1. barium hydride iodide (space group No. 129): HSE06 calculated band gap 3.6 eV
2. silver orthosilicate (space group No. 86): G0W0 with spin-orbit coupling calculated band gap 2.0 eV
3. K₂Zn₃O₄ (space group No. 15): r²SCAN calculated band gap 2.0 eV
4. SnICl (space group No. 62): rev-vdW-DF2 calculated band gap 2.3 eV
5. LiZr₂Te₃ (space group No. 160): HSE06 calculated band gap 0.0 eV
6. ZnMoN2 (space group P63/mmc): an optimally tuned hybrid with spin-orbit coupling calculated band gap 0.9 eV
7. Sb2O3 (space group P21/m): HSE06+D3 calculated band gap 3.6 eV; vs experiment: Sb2O3 (phase not stated): band gap 4.2 eV
8. barium aluminate (space group No. 182): HSE06 calculated band gap 5.6 eV; vs experiment: BaAl2O4 (P63): optical gap 6.5 eV (roughly, at 10 K, by ultraviolet excitation spectroscopy, on a powder)
9. L21 Ni₂FeAl: r²SCAN calculated band gap 0.0 eV
10. CrSeI (space group P42/mmc): HSE06 calculated band gap 0.5 eV
11. Na₂TeI₂Cl₄ (space group No. 12): HSE06 calculated band gap 2.5 eV
12. ZnSc₂O₄ (space group No. 227): r²SCAN calculated band gap 3.7 eV
13. CdZnSeS (space group No. 25): HSE06 calculated band gap 2.0 eV; vs experiment: Cd0.5Zn0.5S0.5Se0.5 (wurtzite, P63mc): band gap 2.43 eV (film, 300 K, optical transmission)
14. ZnSeS₂ (space group No. 40): r²SCAN calculated band gap 1.1 eV
15. Rh₂HgTe (space group No. 187): r2SCAN+rVV10 calculated band gap 0.0 eV
16. Ca₂AlNbO₆ (space group No. 148): HSE06 calculated band gap 5.0 eV